Calculated properties

formula & space group & method & volume [Å3/atom] & measured \\
\hline
wurtzite GaSb & P6₃mc & SevenNet-l3i5 (machine-learned potential) & 29.8 & - \\
ThBiSe & P4/nmm & GGA-PBEsol & 27.2 & - \\
rutile HfO₂ & P4₂/mnm & GGA-PBE & 12.8 & HfO2 (P21/c): volume 11.53 Å³/atom (diffraction) \\
Al₃In₅O₁₂ & P1 & GGA-PBE & 10.9 & - \\